[r²SCAN0] β-beryllium oxide: calculated min. direct gap = 10.38 eV [experimental value: BeO (P63mc): band gap = 10.5 eV]
[HSE06] BaTe in P63/mmc: calculated min. direct gap = 2.378 eV
[r2SCAN] GaB₂P₃ in P3m1, No. 156, biaxial ε_∥ = +1.6%, (0001) plane: calculated min. direct gap = 1.401 eV
[AM05] Li₂MgCdBiSb in Pmm2, No. 25, [001]–[100] shear strain: +1.8%: calculated min. direct gap = 0.255 eV
[r²SCAN+SOC] SnGe₅N₈ in F4̄3m, No. 216: calculated min. direct gap = 2.251 eV
[HSE06] potassium silver zinc oxide KAgZn₃O₄ in Cm, No. 8, biaxial ε_∥ = +0.8%, (010) plane: calculated min. direct gap = 1.712 eV, energy relative to the unstrained structure = 0.862 meV per atom, average in-plane stress (tensile positive) = 1.248 GPa
[TPSSh] InAl₄Sb₄P in Cm, No. 8: calculated min. direct gap = 1.374 eV
[PBEsol] calcium chloride CaCl₄ in P1̄, No. 2, in the SrCl₄ lattice: calculated min. direct gap = 2.672 eV
[HSEsol] wurtzite cadmium telluride in P6₃mc, No. 186, P = 2 GPa: calculated min. direct gap = 1.695 eV [experimental value: CdTe (P63mc): band gap = 1.47 eV (film, UV-Vis absorption)]
[GW (G0W0@HSE06)] HgBeZn2S2Se2 in P2, +3% shear strain between [001] and [010]: calculated min. direct gap = 2.428 eV
[r²SCAN+rVV10] HgCd₄S₂Te₃ in R3m, No. 160 (remark: doubtful: the gap is so narrow that the bands may be crossed or inverted): calculated min. direct gap = 0.047 eV
[r²SCAN0] yttrium scandium gallium nitride YSc₂GaN₄ in Pm, No. 6, in the YIn₂GaN₄ lattice: calculated min. direct gap = 4.618 eV
[PBEsol] InAlTe2 in Cc: calculated min. direct gap = 0.172 eV
[PBEsol] ZnCdI4 in P2221, on the lattice of ZnCdAt4: calculated min. direct gap = 2.578 eV
[PBEsol] ZrTiGe2O8 in Immm, at 2.5 GPa: calculated min. direct gap = 1.447 eV
[HSE06] B₅N₃PAs in Imm2, No. 44: calculated min. direct gap = 1.197 eV
[r2SCAN] MoN2 in P-6m2, +2.25% biaxial strain in the (0001) plane, other dimensions held: calculated min. direct gap = 1.034 eV
[GW (G0W0@HSE06)] rubidium potassium oxide RbKO in P4₂/mmc, No. 131: calculated min. direct gap = 3.402 eV
[HSE06] strontium lead sulfide SrPb₃S₄ in Cmmm, No. 65: calculated min. direct gap = 1.285 eV
[PBEsol] Al₅As₄Sb in I4̄m2, No. 119: calculated min. direct gap = 1.111 eV
[LDA] MgGa₄P₄S in R3m, No. 160, in the CdGa₄P₄S lattice: calculated min. direct gap = 1.096 eV
[HSE06] CsICl6 in R-3m: calculated min. direct gap = 2.905 eV
[HSE06] MgLaNS in R3m, No. 160: calculated min. direct gap = 3.595 eV
[DD-RSH-CAM] NaLaIn2I6 in R3: calculated min. direct gap = 4.132 eV